PET-MAD-S 1.6 (machine-learned potential) run on Al4AsPSb2 (Pm, no. 6) (remark: without LO-TO splitting) finished: highest phonon wavenumber at q = 0 (without LO–TO splitting) = 398 1/cm
MACE-MPA-0 (machine-learned potential) run on Bi5Sb3 (R3m, no. 160) (remark: without LO-TO splitting) finished: highest phonon wavenumber at q = 0 (without LO–TO splitting) = 130 1/cm
PET-MAD-S 1.6+D3(BJ) (machine-learned potential) run on GaIn3Se3S (P3m1, no. 156) (remark: without LO-TO splitting) finished: highest phonon wavenumber at q = 0 (without LO–TO splitting) = 287 1/cm
MACE-MPA-0 (machine-learned potential) run on Cu4MgO5 (I-4, no. 82) (remark: without LO-TO splitting) finished: highest phonon wavenumber at q = 0 (without LO–TO splitting) = 451 1/cm
PET-MAD-S 1.6 (machine-learned potential) run on AlGaInP3 (P3m1, no. 156) (remark: without LO-TO splitting) finished: highest phonon wavenumber at q = 0 (without LO–TO splitting) = 456 1/cm
PBE+D3(BJ) run on ZnBa3P2S (P4/mmm, no. 123), at 1 GPa (remark: without LO-TO splitting) finished: highest phonon wavenumber at q = 0 (without LO–TO splitting) = 414 1/cm
EAM (force field) run on AlNi2PtCu4 (R-3m, no. 166) (remark: without LO-TO splitting) finished: highest phonon wavenumber at q = 0 (without LO–TO splitting) = 309 1/cm
PET-OMat-S (machine-learned potential) run on CaCl2-type PtO2, +1.2% equibiaxial strain in (001) (remark: without LO-TO splitting) finished: highest phonon wavenumber at q = 0 (without LO–TO splitting) = 643 1/cm; vs experimental value: unstrained PtO2 (α, P-3m1): highest zone-centre phonon 560 cm⁻¹ (Eg, highest of Raman-active modes only, Raman scattering)
GGA-PBEsol run on CaF2 (Fm-3m) (remark: without LO-TO splitting) finished: highest phonon wavenumber at q = 0 (without LO–TO splitting) = 320 1/cm; vs experimental value: highest zone-centre phonon 320 cm⁻¹ (fluorite, Raman spectroscopy)
r²SCAN run on cubic TiCaO3 (Pm-3m, no. 221) (remark: without LO-TO splitting) finished: highest phonon wavenumber at q = 0 (without LO–TO splitting) = 589 1/cm
AM05 run on rock-salt BaS (Fm-3m, no. 225), under uniaxial strain of -1% in the [110] direction (remark: without LO-TO splitting) finished: highest phonon wavenumber at q = 0 (without LO–TO splitting) = 155 1/cm; vs experimental value: unstrained BaS (Fm-3m): highest zone-centre phonon 150 cm⁻¹ (infrared reflection TO mode)
GGA-PBEsol run on MgKHBr2 (Pmmm, no. 47), lattice parameters set to RbMgHBr2 values (remark: without LO-TO splitting) finished: highest phonon wavenumber at q = 0 (without LO–TO splitting) = 1260 1/cm
PET-OMat-S (machine-learned potential) run on GaSb, under uniaxial strain of +0.8% in the [001] direction (remark: without LO-TO splitting) finished: highest phonon wavenumber at q = 0 (without LO–TO splitting) = 211 1/cm; vs experimental value: GaSb (F-43m): highest zone-centre phonon 226 cm⁻¹ (by Raman scattering, on a bulk sample)
PET-MAD-S 1.6 (machine-learned potential) run on HfZrW2Mo2 (Imm2) (remark: without LO-TO splitting) finished: highest phonon wavenumber at q = 0 (without LO–TO splitting) = 287 1/cm
PET-OMat-S (machine-learned potential) run on Ag2TlPS4 (I-42m, no. 121) (remark: without LO-TO splitting) finished: highest phonon wavenumber at q = 0 (without LO–TO splitting) = 487 1/cm
GGA-PBE run on hcp Al (P63/mmc) (remark: without LO-TO splitting) finished: highest phonon wavenumber at q = 0 (without LO–TO splitting) = 303 1/cm
GGA-PBE run on Pd2CaAs2 (I4/mmm, no. 139) (remark: without LO-TO splitting) finished: highest phonon wavenumber at q = 0 (without LO–TO splitting) = 230 1/cm
GFN1-xTB (tight binding) run on rock-salt PbTe, under uniaxial strain of -1.5% in the [111] direction (remark: without LO-TO splitting) finished: highest phonon wavenumber at q = 0 (without LO–TO splitting) = 30 1/cm; vs experimental value: unstrained PbTe (rock salt, Fm-3m): highest zone-centre phonon 18 cm⁻¹ (5 K, optical spectroscopy)
GGA-PBEsol run on Al3P2As (Imm2, no. 44) (remark: without LO-TO splitting) finished: highest phonon wavenumber at q = 0 (without LO–TO splitting) = 431 1/cm
r²SCAN run on SnSi7 (P-43m, no. 215), under uniaxial strain of +1% in the [110] direction (remark: without LO-TO splitting) finished: highest phonon wavenumber at q = 0 (without LO–TO splitting) = 486 1/cm
GGA-PBE run on NbTaP2 (Imm2, no. 44) (remark: without LO-TO splitting) finished: highest phonon wavenumber at q = 0 (without LO–TO splitting) = 392 1/cm
MACE-MPA-0 (machine-learned potential) run on Zn3MgS2Se2 (P3m1, no. 156) (remark: without LO-TO splitting) finished: highest phonon wavenumber at q = 0 (without LO–TO splitting) = 346 1/cm
GGA-PBEsol run on Zn4SeS3 (P-43m, no. 215) (remark: without LO-TO splitting) finished: highest phonon wavenumber at q = 0 (without LO–TO splitting) = 310 1/cm
SevenNet-0 (machine-learned potential) run on GeSnO3 (Pm-3m) (remark: without LO-TO splitting) finished: highest phonon wavenumber at q = 0 (without LO–TO splitting) = 785 1/cm